Task: estimate the GGA-PBE result for AlGa<sub>2</sub>NP<sub>2</sub> [Imm2, No. 44].
Answer: m<sub>h</sub>* (harmonic average over directions) 0.207 m0, Voigt–Reuss–Hill shear modulus 59.22 GPa and Hill Young's modulus E<sub>H</sub> 148.0 GPa

Task: estimate the GGA-PBE result for Li<sub>2</sub>AsTaO<sub>6</sub> [R3, No. 146] (remark: without LO-TO splitting).
Answer: ω<sub>max</sub>(Γ) 735 cm⁻¹

Q: What does GGA-PBEsol give for NiPtCoFe [Pmmm, No. 47] (ε<sub>biax</sub> = -0.8% in the (010) plane)?
A: The magnetic moment is 1.38 μB per atom.
Experiment gives unstrained Fe0.25Co0.25Ni0.25Pt0.25 (alloy, Fm-3m) a saturation moment per atom of 1.464 μB (magnetization isotherm at 50 K).

Task: estimate the GW (G0W0 from PBE) result for sphalerite (ZnS).
Answer: theoretical band-gap energy 3.36 eV
In experiments on it, the band gap is 3.68 eV (cubic, 298 K).

Task: estimate the GGA-PBE result for ZnCa<sub>4</sub>O<sub>5</sub> [I4/mmm, No. 139] (-3% uniaxial deformation along [001]).
Answer: energy difference ΔE with respect to the unstrained lattice 7.660 meV atom⁻¹ and σ<sub>uniaxial</sub> (tensile > 0) -6.226 GPa

Q: What does GGA-PBEsol give for L12 Co<sub>3</sub>Nb [Pm-3m, No. 221] (under an applied pressure of 7.5 GPa)?
A: The cell volume per atom is 11.2 A^3/atom.

Task: estimate the optB88-vdW result for MgZnSe2 [P3m1].
Answer: m<sub>h</sub>* (harmonic average over directions) 0.451 m0

Q: What does GGA-PBEsol give for Mg<sub>14</sub>LiSbO<sub>16</sub> [P4/mmm, No. 123] (ε<sub>biax</sub> = +0.75% in the (110) plane)?
A: The energy difference ΔE with respect to the unstrained lattice is 1.011 meV atom⁻¹ and the average in-plane normal stress (+ tensile, − compressive) is 2.501 GPa.

Q: What does TPSS give for ZnNiGe<sub>2</sub> [P-3m1, No. 164]?
A: The D(E<sub>F</sub>) is 0.388 states/eV per atom and the average v<sub>F</sub> is 8.260 10⁵ m/s.

Q: What does PET-MAD-S 1.6 (machine-learned potential) give for Ti2NbCo9 [Cmmm] (+1.2% uniaxial strain along [100])?
A: The cell volume per atom is 11.4 A^3/atom.

Q: What does PET-OMat-S (machine-learned potential) give for Ni<sub>3</sub>PtGe<sub>4</sub> [R3, No. 146]?
A: The cell volume per atom is 14.1 A^3/atom.

Q: What does DFT-LDA give for ZrHfGe2Si2 [C2] (on the lattice of ZrTiGe2Si2)?
A: The electronic DOS in a window of about ±0.2 eV centered on the Fermi energy is 0.301 states/eV per atom.

Task: estimate the DFT-LDA result for AlGe<sub>2</sub>TaO<sub>6</sub> [Fm-3m, No. 225].
Answer: unit-cell edge length a 7.585 Å, theoretical density 6.836 g cm⁻³, mean nearest-neighbour distance 2.026 Å, shortest Ge–X distance (X in the first shell) 2.682 Å and distance from germanium to the furthest atom in its first coordination sphere 2.682 Å

Task: estimate the RPBE result for Ge<sub>5</sub>Si [Imm2, No. 44].
Answer: cell volume per atom 24.0 A^3/atom

Task: estimate the GGA-PBE result for Lu<sub>2</sub>Y<sub>2</sub>La<sub>2</sub>O<sub>9</sub> [P3m1, No. 156] (-1.2% uniaxial deformation along [0001]).
Answer: theoretical minimum direct energy gap 3.742 eV

Q: What does AM05 give for wurtzite CdS [P63mc]?
A: The m<sub>h</sub>* (harmonic average over directions) is 0.336 m0.
When it is measured, the hole mass is 0.8 m_e (wurtzite).

Task: estimate the GLLB-SC result for Ge5STe4 [Cm] (+1.2% biaxial strain in the (001) plane).
Answer: electron effective mass m* 0.24 m0

Q: What does PBE+D3(BJ) give for 2H ε-GaSe (-1.2% uniaxial deformation along [11-20])?
A: The cell volume per atom is 24.3 A^3/atom.
Experimentally, unstrained GaSe (P-6m2) has a volume of 24.14 Å³/atom (diffraction).

Q: What does WC give for K<sub>8</sub>Te<sub>3</sub>Se [Pm-3m, No. 221] (remark: doubtful)?
A: The m<sub>h</sub>* (harmonic average over directions) is 2.445 m0.

Task: estimate the GGA-PBE result for Ga<sub>2</sub>InAlO<sub>6</sub> [P-3m1, No. 164] (ε<sub>biax</sub> = +1% in the (0001) plane).
Answer: theoretical minimum direct energy gap 2.200 eV

Task: estimate the GGA-PBE result for ZrTaN<sub>2</sub> [P3m1, No. 156] (under an applied pressure of 1.5 GPa).
Answer: cell volume per atom 14.1 A^3/atom

Task: estimate the DFT-LDA result for Al<sub>3</sub>GaO<sub>6</sub> [R32, No. 155] (R32 chemical order, 50% hetero-pairs).
Answer: theoretical band-gap energy 4.49 eV
In experiments on Al3GaO6 (alloy, R-3c), the band gap is 7.88 eV (film, XPS energy-loss onset).

Task: estimate the SevenNet-l3i5 (machine-learned potential) result for BaCaSn₂O₆ [Pm].
Answer: heat of formation -2.13 eV atom⁻¹

Q: What does rev-vdW-DF2 give for Ge2NbSbTe5 [P3m1]?
A: The electronic DOS in a window of about ±0.2 eV centered on the Fermi energy is 0.659 states/eV per atom.